DFT results

formula, symmetry, observed, theory, computed electronic band gap [eV]
MnFeF₆, "C2/c, No. 15", -, r²SCAN+U, 1.06
BaIn₂O₄, "P2₁/c, No. 14", "band gap 2.8 eV (monoclinic, powder, diffuse reflectance)", r²SCANh, 2.66